Calculated properties

formula  symmetry  functional  result  expt.
V3Fe5  Cmmm  r²SCAN  CIELAB lightness 77; CIELAB a* 0.00; CIELAB b* (+ yellow, − blue) -2; chroma C* 2  -
TlFeBr4  I41/amd  r2SCAN+U+rVV10  thallium electric field gradient (V_zz) -3.21 ×10²¹ V/m²; η of the EFG at Tl 0.10; iron electric field gradient (V_zz) -1.08 ×10²¹ V/m²; η of the EFG at Fe 0.02; bromine electric field gradient (V_zz) 22.4 ×10²¹ V/m²; η of the EFG at Br 0.32  -
ScTi2Te4  C2/m  r2SCAN+rVV10  occupation n_5p per Te atom 4.6; mean energy of the filled tellurium 5p states measured from the Fermi level -3.53 eV  -
Sc2CoAu  P4/mmm  r²SCAN  elastic stiffness C11 179 GPa; elastic stiffness C12 68.9 GPa; elastic stiffness C13 78.2 GPa; elastic stiffness C33 177 GPa; elastic stiffness C44 55.3 GPa; elastic stiffness C66 54.7 GPa  -
RbSrSnSe3  Cmcm  r2SCAN+rVV10  average Bader charge of Rb 0.82 e; average Bader charge of Sr 1.53 e; average Bader charge of Sn 0.89 e; average Bader charge of Se -1.08 e  -
Na3Sr3AlP4  P63mc  HSE06  computed energy gap 1.79 eV  -
Na2Mg3H8  C2/m  r²SCAN  electron eff. mass (2° off the (100) normal) 0.32 m₀; electron effective mass along b 0.87 m₀; effective electron mass at 2° to the c direction 1.0 m₀  -
MnSe2  Cmce  r2SCAN+rVV10  volume 21.4 Å³/atom  MnSe2 (Pa-3): volume 22.02 Å³/atom (diffraction)
NiPt6Cu  P4/mmm  r²SCAN  Ni–Pt nearest-neighbor distance 2.72 Å; Pt–Pt nearest-neighbor distance 2.72 Å; Pt–Cu nearest-neighbor distance 2.73 Å  -
Ag13Al3  Amm2  r²SCAN  formation enthalpy -0.02 eV/atom  -
SrRhGe  P4/nmm  r2SCAN+rVV10  Im ε_inter at ħω = 3 eV 9.0; Im ε_inter at ħω = 5 eV 4.5  -
CoC4O4·4H2O  C2/c  r2SCAN+U+rVV10  elastic stiffness C11 37.7 GPa; elastic stiffness C12 45.0 GPa; elastic stiffness C13 13.4 GPa; elastic stiffness C22 118 GPa; elastic stiffness C23 23.4 GPa; elastic stiffness C33 40.9 GPa  -